{"compound": "β-Si3N4", "space_group": "P63/m", "experimental value": "a = 7.604, c = 2.908 Å (β, hexagonal), density = 3170 kg/m³ (β)", "method": "DFT-PBE", "cell length a [angstrom]": 7.664, "lattice parameter c [angstrom]": 2.926, "mass per unit volume [g cm⁻³]": 3.130, "mean nearest-neighbour (NN) spacing [angstrom]": 1.745, "shortest Si–X distance (X in the first shell) [angstrom]": 1.743, "longest Si–neighbour distance in the first coordination sphere [angstrom]": 1.749}
{"compound": "Na3Cl2Br", "space_group": "P-6m2", "system": "under biaxial strain of +3% in the (0001) plane", "method": "DFT-PBEsol", "cell length a [angstrom]": 4.062, "lattice parameter c [angstrom]": 10.38, "mass per unit volume [g cm⁻³]": 2.459, "mean nearest-neighbour (NN) spacing [angstrom]": 2.890, "shortest Cl–X distance (X in the first shell) [angstrom]": 2.865, "longest Cl–neighbour distance in the first coordination sphere [angstrom]": 2.930}
{"compound": "HCoO2", "space_group": "Cmcm", "experimental value": "HCoO2 (R-3m): density = 4.72 g/cm³", "method": "DFT-r2SCAN", "cell length a [angstrom]": 2.839, "b [angstrom]": 11.25, "lattice parameter c [angstrom]": 3.766, "mass per unit volume [g cm⁻³]": 5.077, "mean nearest-neighbour (NN) spacing [angstrom]": 1.553}
{"compound": "layered perovskite SRO214", "space_group": "I4/mmm", "experimental value": "a = 3.87, c = 12.74 Å (K2NiF4 type), density = 5.911 g/cm³ (K2NiF4 type)", "method": "DFT-PBE", "cell length a [angstrom]": 3.883, "lattice parameter c [angstrom]": 12.91, "mass per unit volume [g cm⁻³]": 5.806, "mean nearest-neighbour (NN) spacing [angstrom]": 2.132}
{"compound": "Eu2InGaO5", "space_group": "Ima2", "method": "PBE+U", "cell length a [angstrom]": 15.31, "b [angstrom]": 6.097, "lattice parameter c [angstrom]": 5.821}
{"compound": "PbSrRu2O6", "space_group": "Fm-3m", "system": "under 6 GPa pressure", "method": "DFT-PBEsol", "cell length a [angstrom]": 7.773, "mass per unit volume [g cm⁻³]": 8.387, "mean nearest-neighbour (NN) spacing [angstrom]": 2.104, "shortest Pb–X distance (X in the first shell) [angstrom]": 2.748, "longest Pb–neighbour distance in the first coordination sphere [angstrom]": 2.748, "volume strain εV [%]": -2.858}
{"compound": "K3TaNb2O9", "space_group": "Amm2", "method": "DFT-r2SCAN", "cell length a [angstrom]": 3.978, "b [angstrom]": 17.07, "lattice parameter c [angstrom]": 5.705, "mass per unit volume [g cm⁻³]": 5.383, "mean nearest-neighbour (NN) spacing [angstrom]": 2.089, "shortest K–X distance (X in the first shell) [angstrom]": 2.753}
{"compound": "Sr3HfTi2O9", "space_group": "P4/mmm", "system": "at 2.5 GPa", "method": "DFT-PBEsol", "cell length a [angstrom]": 3.963, "lattice parameter c [angstrom]": 11.79, "mass per unit volume [g cm⁻³]": 6.107, "mean nearest-neighbour (NN) spacing [angstrom]": 2.111, "shortest O–X distance (X in the first shell) [angstrom]": 1.908, "longest O–neighbour distance in the first coordination sphere [angstrom]": 2.066}
{"compound": "Rb2Ni3S4", "space_group": "Fmmm", "experimental value": "a = 5.862, b = 9.937, c = 13.758 Å (on the paper's own axes)", "method": "DFT-PBEsol", "cell length a [angstrom]": 5.808, "b [angstrom]": 9.859, "lattice parameter c [angstrom]": 13.57, "mass per unit volume [g cm⁻³]": 4.062, "mean nearest-neighbour (NN) spacing [angstrom]": 2.443, "shortest S–X distance (X in the first shell) [angstrom]": 2.179}
{"compound": "MoCrSi2", "space_group": "P2_1", "system": "under biaxial strain of +0.8% in the (100) plane", "method": "DFT-r2SCAN", "cell length a [angstrom]": 4.695, "b [angstrom]": 4.772, "lattice parameter c [angstrom]": 4.759, "mass per unit volume [g cm⁻³]": 6.358, "mean nearest-neighbour (NN) spacing [angstrom]": 2.371, "shortest Cr–X distance (X in the first shell) [angstrom]": 2.326}
{"compound": "GeSnO2", "space_group": "P4mm", "method": "rev-vdW-DF2", "cell length a [angstrom]": 3.724, "lattice parameter c [angstrom]": 4.619, "mass per unit volume [g cm⁻³]": 5.790, "mean nearest-neighbour (NN) spacing [angstrom]": 2.136}
{"compound": "PdNi3SiGe3", "space_group": "Pm", "method": "DFT-PBEsol", "cell length a [angstrom]": 5.388, "b [angstrom]": 3.436, "lattice parameter c [angstrom]": 5.834, "mass per unit volume [g cm⁻³]": 8.126, "mean nearest-neighbour (NN) spacing [angstrom]": 2.344, "lattice angle β of the conventional cell [deg]": 90.20}